First-principles data

formula  space group  system  method  atomic volume [Å³/atom]  lab value
intermetallic SrMg2Pb2  No. 139  -  DFT (r2SCAN)  30.6  -
Ba2AuN (barium gold nitride)  No. 166  -  DFT (LDA)  26.1  -
SrTiO3  R-3c  -  PET-OMAD-S+D3(BJ) (machine-learned potential)  11.5  SrTiO3 (Pm-3m): volume 11.85 Å³/atom (diffraction)
Ca3Se2Te  P-3m1  at 2 GPa  DFT (LDA)  25.3  -